According to DFT (PBEsol), cubic Laves phase ZrMn₂ has an energy of formation of -0.2 eV/atom. When ZrMn2 (P63/mmc) is measured, the formation enthalpy is -74.1 kJ/mol (powder, high-temperature direct synthesis calorimetry).
At the rSCAN level, ZrWMo2N4 (P2/m) (at 3 GPa) shows a density of states within about 0.2 eV of the Fermi level of 0.443 states/eV per atom.